{"formula": "rhombohedral Al4C3", "case": "Ge dopant on an Al site (site 1 of 2), 1/16 substitution", "xc": "HSE", "calculated largest E_g near the Fermi energy [eV]": 1.954, "calculated E_LUMO − E_HOMO [eV]": 0.000, "lab value": "undoped Al4C3 (R-3m): band gap = 3.0 eV (approximate value)"}
{"formula": "ordered Si2.25Ge0.75N4", "sg": "#1", "xc": "PBE0@PBE", "calculated largest E_g near the Fermi energy [eV]": 6.005, "calculated E_LUMO − E_HOMO [eV]": 6.005}
{"formula": "PtSnSSe3", "sg": "#6", "case": "neutral O interstitial, 24 atoms per supercell", "xc": "HSE06@PBE", "calculated largest E_g near the Fermi energy [eV]": 0.660, "calculated E_LUMO − E_HOMO [eV]": 0.660}
{"formula": "Al2GaInN4", "sg": "#111", "case": "neutral antisite Ga on the In sublattice, 32 atoms per supercell", "xc": "HSE06@PBE", "calculated largest E_g near the Fermi energy [eV]": 3.182, "calculated E_LUMO − E_HOMO [eV]": 3.182}
{"formula": "orthorhombic MgLiN", "case": "neutral H interstitial, 24 atoms per supercell", "xc": "GGA-PBEsol", "calculated largest E_g near the Fermi energy [eV]": 1.952, "calculated E_LUMO − E_HOMO [eV]": 0.000, "lab value": "undoped MgLiN (alloy, Fm-3m): band gap = 3.3 eV"}
{"formula": "SnPb2I6", "sg": "#164", "case": "neutral Cu interstitial, 36 atoms per supercell", "xc": "r²SCANh", "calculated largest E_g near the Fermi energy [eV]": 2.173, "calculated E_LUMO − E_HOMO [eV]": 0.000}
{"formula": "ordered KBr0.75Cl0.25", "sg": "#229", "xc": "HSEsol", "calculated largest E_g near the Fermi energy [eV]": 5.363, "calculated E_LUMO − E_HOMO [eV]": 5.363}
{"formula": "Ge3C5", "sg": "#215", "case": "As dopant on a Ge site, 1/24 substitution", "xc": "GFN1-xTB (tight binding)", "calculated largest E_g near the Fermi energy [eV]": 1.536, "calculated E_LUMO − E_HOMO [eV]": 0.000}